Calculated properties

At the DFT (LDA) level, the (100) face of cadmium mercury sulfide (CdHgS₂) (Pmn2₁) (film thickness 8.3 Å) shows a valence band maximum below the vacuum level of 6.01 eV.
According to DFT-PBE, the (110) face of gallium phosphide (GaP) (film thickness 7.8 Å) has a valence band maximum below the vacuum level of 5.38 eV. When it is measured, the ionisation energy is 6.01 eV ((110) face).